Calculated properties

* ordered In0.625Al0.375Sb (space group No. 160): r2SCAN calculated smallest direct gap 0.525 eV
* aluminum phosphide (space group No. 136), (100) plane strained biaxially by -3%: HSE06 calculated smallest direct gap 2.906 eV; vs expt.: unstrained AlP (zincblende, F-43m): smallest direct gap 3.62 eV (300 K, excitonic gap, photoluminescence)
* BeSrPH (space group No. 156), with the lattice vectors of CaBePH: HSE06 calculated smallest direct gap 3.170 eV
* ferroelectric lithium tantalate, +3% uniaxial deformation along [0001]: HSE06 calculated smallest direct gap 4.854 eV; vs expt.: unstrained LiTaO3 (R3c): smallest direct gap 4.9 eV (298 K)
* Ca2MgS3 (space group P-3m1): LMBJ calculated smallest direct gap 4.291 eV
* GeSiO4 (space group Cmmm), on the lattice of SnSiO4: CAM-B3LYP calculated smallest direct gap 6.199 eV
* CdCs2S2 (space group No. 72), (010) plane strained biaxially by -1.6%: r²SCAN50 calculated smallest direct gap 5.888 eV
* FrAg4Br5 (space group Immm), on the lattice of FrK4Br5: PBEsol0 calculated smallest direct gap 2.280 eV
* ilmenite-type zinc metastannate (space group No. 148), (0001) plane strained biaxially by +3%: DD-r²SCANH calculated smallest direct gap 3.988 eV; vs expt.: unstrained ZnSnO3 (R-3): optical gap 3.7 eV (at an unstated temperature, by optical absorption)
* GaInZn4O7 (space group No. 194), (0001) plane strained biaxially by +2.4%: HSE06 calculated smallest direct gap 2.721 eV
* ScInN2 (space group R-3m), +1.5% biaxial strain in the (0001) plane, other dimensions held: r2SCAN calculated smallest direct gap 1.843 eV
* Ge3SSeTe (space group No. 8): HLE17 calculated smallest direct gap 0.904 eV
* GaAlBaB2O7 (space group No. 146), -1.2% uniaxial deformation along [11-20]: rMGGAC calculated smallest direct gap 5.375 eV
* C (space group Fd-3m), +1.5% biaxial strain in the (110) plane: HSEsol calculated smallest direct gap 6.535 eV; vs expt.: unstrained C (diamond, Fd-3m): smallest direct gap 7.4 eV (298 K)
* Ga3In3SSe5 (space group No. 8): HSE06+D3(BJ) calculated smallest direct gap 1.520 eV
* HfSSe (space group No. 164): HSE06 calculated smallest direct gap 2.409 eV
* SnAg2MgSe4 (space group No. 82): r²SCAN0 calculated smallest direct gap 2.030 eV
* Mg2ZnPb3Se3Te3 (space group Cm), on the lattice of Mg2ZnCd3Se3Te3: mTASK calculated smallest direct gap 1.841 eV
* Cs2H2FCl3 (space group Fmm2): evGW0@r²SCAN calculated smallest direct gap 8.192 eV
* potassium hydride (space group No. 160): HSE06 calculated smallest direct gap 4.551 eV
* Cs2NaGaBr6 (space group Fm-3m): r²SCAN+D3(BJ)-ATM calculated smallest direct gap 2.022 eV
* B20 RuGe (space group P213), -2% uniaxial strain along [001]: SOGGA (remark: doubtful: the gap is so narrow that the bands may be crossed or inverted) calculated smallest direct gap 0.226 eV; vs expt.: unstrained RuGe (B20 cubic, P213): band gap 0.15 eV (ceramic, electrical resistivity)
* SnHfS4 (space group No. 12): HSE06+D3(BJ) calculated smallest direct gap 1.467 eV
* Sr2AsBr (space group No. 166): HSE06 calculated smallest direct gap 2.067 eV